First-principles data

LDA predicts that Ge4SSe3 (space group Pm, no. 6) (uniaxially strained by +2% along [010]) (remark: doubtful: it relaxed to a cell whose proportions differ from the given one's by over 8%) has an E(ε) − E(0) of 1.660 meV/atom and a σ (uniaxial, tension positive) of 1.234 GPa.
GW (G0W0 from PBE) gives h-BN (space group P63/mmc) (+1.5% uniaxial strain along [1-100]) a calculated min. direct gap of 5.050 eV. Experimentally, BN (hexagonal (h-BN), P63/mmc) has a smallest direct gap of 6.4 eV (film, 300 K, photocurrent spectroscopy).
TM gives MnPt2Ni3 intermetallic (space group Pmmm, no. 47) a net spin moment of 0.98 μB per atom.
RPA@r2SCAN gives Pd2CuSn intermetallic (space group Fm-3m, no. 225) a formation energy per atom of -0.49 eV/atom.
SevenNet-l3i5 (machine-learned potential) gives Ir3Au5 intermetallic (space group P4/mmm, no. 123) a formation energy per atom of 0.39 eV/atom.
HSE06 gives CdSc2GeO5 (space group P3m1, no. 156) a calculated energy gap of 2.37 eV.
rVV10 gives C17H10N5O8S4 (space group P-1, no. 2) a mean atomic volume of 11.6 Å^3/atom. Experiment gives it a volume of 11.90 Å³/atom (200 K, diffraction).
rev-vdW-DF2 predicts that AlB2N2As (space group Fmm2) (remark: doubtful) has an effective mass of electrons of 0.34 m0.